1. α-lithium iridate [C2/m]: HSE06+D3 spin moment of Ir 0.58 μB; vs observed: ordered moment 0.4 μB (for Ir, 5.9 K, neutron powder diffraction)